With PET-MAD-S 1.6 (machine-learned potential), we obtain for RuPtRhAl3 (Amm2) a polycrystalline shear modulus in the Voigt-Reuss-Hill approximation of 82.84 GPa, a VRH-averaged elastic modulus E of 213.0 GPa, a ν_VRH of 0.286, a v_L (polycrystal) of 5.420 km/s, a shear sound speed (polycrystalline) of 2.968 km/s and a Debye temperature from elastic constants of 407.6 K.
Calculations on BaCaCuIn (R3m) with SOGGA11 (remark: doubtful: it relaxed to a cell whose proportions differ from the given one's by over 8%) yield an electronic DOS in a window of about ±0.2 eV centered on the Fermi energy of 0.765 states/eV per atom and an average Fermi velocity of 3.207 10⁵ m/s.
Calculations on Sc2SiS (R-3m) with PBEsol yield an elastic stiffness coefficient c13 of 69.81 GPa, an elastic stiffness coefficient c33 of 153.8 GPa, an elastic stiffness coefficient c44 of 80.73 GPa, a ν_VRH of 0.316, a v_L (polycrystal) of 6.445 km/s and a shear sound speed (polycrystalline) of 3.344 km/s.
Calculations on Li2CdSiSe2STe (Cm) with r²SCAN+D3(BJ) (remark: doubtful: it includes the strain energy of another functional's geometry) yield a mixing enthalpy with respect to Cm Li2CdSiSe3Te and Cm Li2CdSiS3Te of -3.079 meV atom⁻¹.
With PBEsol, we obtain for PbCd5Te5S (R3) a formation energy from the elements of -0.34 eV atom⁻¹.
Calculations on Cs2MgGeCl6 (Fm-3m) with r²SCAN (remark: without LO-TO splitting) yield an ω_max(Γ) of 270 cm⁻¹.
Calculations on CaAuP (P63/mmc) with PBEsol yield an average volume per atom of 20.3 Å³/atom. As measured, CaAuP (P63/mmc) has a volume of 20.47 Å³/atom (diffraction).
With r²SCAN, we obtain for CsInTe (P3m1) a density ρ of 4.613 g/cm³, an average nearest-neighbor distance of 3.322 Å, a cell length a of 4.738 Å, a lattice parameter c of 6.948 Å and a mean interatomic distance between indium and its 3 nearest neighbouring atoms of 3.098 Å.
With PBEsol, we obtain for Ba2HfZrO6 (P4/mmm) (under biaxial strain of -0.8% in the (001) plane) an average volume per atom of 14.4 Å³/atom.
Calculations on BaPtGe3 (Fmm2) with PBEsol yield an electronic DOS in a window of about ±0.4 eV centered on the Fermi energy of 0.328 states/eV per atom.
With WC, we obtain for ZrS2 (Fd-3m) an average volume per atom of 22.8 Å³/atom.
Calculations on NiAuIn (F-43m) with PBEsol yield a lowest optical phonon frequency at Γ (imaginary shown as negative) of 119.3 cm⁻¹, a dimensionless electron–phonon coupling λ_el-ph of 0.264 and an average distance an electron travels between collisions at room temperature of 14.03 nm.
Calculations on SrVF6 (R-3m) (+1% biaxial strain in the (11-20) plane) with revTPSS yield a total magnetic moment per atom of 0.12 μ_B/atom.
With r²SCAN, we obtain for cadmium telluride (CdTe) an average volume per atom of 35.3 Å³/atom. Measurements on CdTe (F-43m) find a volume of 34.01 Å³/atom (diffraction).
With r²SCAN, we obtain for AuAlSSe (I212121) (remark: doubtful: two programs disagree under PBEsol) a directional harmonic mean hole mass ⟨1/m_h*⟩⁻¹ of 0.898 m_e.
With PBEsol, we obtain for Pb6SiO8 (F-43m) a bulk modulus B of 36 GPa.